First-principles data

MgCdSe2 (space group P-6m2) | HSE06@PBE | computed min. direct gap 1.392 eV
VSe2 (space group P42/mnm) | DFT-r2SCAN (remark: doubtful: it relaxed to a cell whose proportions differ from the given one's by over 8%) | density of states N(E) averaged over approximately E_F ± 0.2 eV 0.589 states/eV per atom | spin polarisation of the electronic states near the Fermi level 83.07 % | c11 85.37 GPa | c12 95.07 GPa | c13 51.74 GPa | c33 120.5 GPa
Hf2TiO5 (space group Cmc21), at 6 GPa | DFT-HSE06 | net magnetic moment μ 0.25 μB/atom
Ge₂SSe₅Sn (space group Cm) | HSE06+D3 | computed band gap 0.91 eV
Hf₂O₈TiV (space group Pmm2), at a pressure of 1.5 GPa | DFT-HSE06 | largest local magnetic moment (spin contribution) 0.988 Bohr magnetons
O₇Sc₂Sn₂ (space group Fd3̄m) | SevenNet-l3i5 (machine-learned potential) | longitudinal wave speed c_L in a polycrystal 7.126 km/s | v_t (polycrystal) 3.862 km/s | elastic Debye temperature θ_D 558.2 K
SmSF (space group P4/nmm) | DFT-r2SCAN | net magnetic moment μ 1.67 μB/atom
MgGe2 (space group R-3m) | DFT-PBEsol | bulk modulus B_0 56 GPa
CGe₇Si₂ (space group R3m) | DFT-HSE06 (remark: doubtful: it includes the strain energy of another functional's geometry) | ΔE_f 0.31 eV/atom
Hf2SSe3 (space group P3m1) | rev-vdW-DF2 (remark: without LO-TO splitting) | highest optical phonon frequency at Γ 298 cm^-1
GaInO₄Sr (space group Imma), lattice parameters set to BaInGaO₄ values | DFT-HSE06 | mean nearest-neighbor separation 2.138 Å | average distance from the Sr site to its 4 nearest neighbors 2.369 Å
As₂Cd₂Sr (space group P3̄m1), -0.8% [0001] uniaxial strain | DFT (LDA) | lowest optical phonon frequency at Γ (imaginary shown as negative) 62.96 cm^-1
Mn6FeInO2 (space group Fm-3m) | MS-B86bl | net magnetic moment μ 2.25 μB/atom
ScInSe3 (space group R3m) | rev-vdW-DF2 | c33 50.46 GPa | c44 13.10 GPa | ν (Hill average) 0.276
Cr5Ni3 (space group Cmmm) | MACE-MPA-0 (machine-learned potential) | bulk modulus B_0 186 GPa
ordered TiGa₀.₇₅Al₀.₂₅ (space group Pmm2) | optB86b-vdW | density of states N(E) averaged over approximately E_F ± 0.2 eV 0.775 states/eV per atom
Fe2InGa3Se8 (space group C2), spins alternating (001) planes | DFT-r2SCAN | largest local magnetic moment (spin contribution) 3.242 Bohr magnetons
CHfN₂Ta₃ (space group Imm2) | PET-OMAD-S (machine-learned potential) | volume per atom 12.1 Å³ per atom
Fe₇Ir (space group P4/mmm) | DFT-PBEsol | net magnetic moment μ 2.18 μB/atom
Al₃PtTi₂ (space group R3̄m) | DFT-PBEsol | density of states N(E) averaged over approximately E_F ± 0.2 eV 0.957 states/eV per atom
Al₂GaP₃ (space group P3m1), +0.8% [0001] uniaxial strain | GFN1-xTB (tight binding) | lowest optical phonon frequency at Γ (imaginary shown as negative) 73.84 cm^-1
Ru₂Se₆Sr (space group P3̄1m) | SOGGA11 | density of states N(E) averaged over approximately E_F ± 0.2 eV 0.292 states/eV per atom | G_H 34.36 GPa | VRH-averaged elastic modulus E 89.79 GPa | c11 136.4 GPa | c12 79.10 GPa | c13 44.64 GPa
In₄O₈Si (space group C2/m) | DFT-PBEsol | computed band gap 1.16 eV
ordered W₀.₇₅Mo₀.₂₅O₃ (space group I4mm), -1.2% [100] uniaxial strain | PET-OMAD-S (machine-learned potential) | volume per atom 13.8 Å³ per atom
AuIn₄LiSr₂ (space group Amm2) | DFT (LDA) | computed band gap 0.00 eV
chalcopyrite ZnGeAs2 (space group I-42d), +2% biaxial strain in the (100) plane | DFT-PBEsol | energy difference ΔE with respect to the unstrained lattice 5.118 meV per atom | average of the two in-plane principal stresses (tension taken as positive) 1.936 GPa
Be₃Mg₄S₆Se (space group R3m) | DFT-r2SCAN | orientationally averaged effective hole mass (harmonic average) 0.678 m0
Eu2O2Se (space group P-3m1), +1.5% uniaxial strain along [11-20] | DFT-PBEsol | unit-cell parameter a 3.865 Å | c 6.915 Å | density 7.618 g/cm^3 | mean nearest-neighbor separation 2.442 Å | minimum distance from Se to its nearest neighbors 3.006 Å | longest Se–neighbour distance in the first coordination sphere 3.026 Å; vs experimental value: unstrained Eu2O2Se (P-3m1): a = 3.902 Å (single crystal, 100 K, single-crystal X-ray diffraction)
PbSiC2 (space group Pmm2) | rev-vdW-DF2 | ΔE_f 0.85 eV/atom
AgH₃K (space group I4/mmm) | DFT (LDA) | computed band gap 0.28 eV
C₈O₄Te₂ (space group Pnnm), +3% equibiaxial strain in (001), other strain components zero | DSH | computed min. direct gap 2.967 eV
CSiTi₃ (space group Cmcm) | SevenNet-l3i5 (machine-learned potential) (remark: without LO-TO splitting) | highest optical phonon frequency at Γ 589 cm^-1